Computed values

- trigonal W2Re2S7Se (P3m1, #156): PBE+D3(BJ) volume 17.4 Å³/atom
- trigonal HfTa3C2N2 (P3m1, #156): PBE volume 11.7 Å³/atom
- cubic Si (Pm-3m, #221): PBEsol volume 15.8 Å³/atom; vs observed: Si (Fd-3m): volume 20.02 Å³/atom (diffraction)
- orthorhombic Ag2GeO3 (Cmc21, #36): PBE volume 15.1 Å³/atom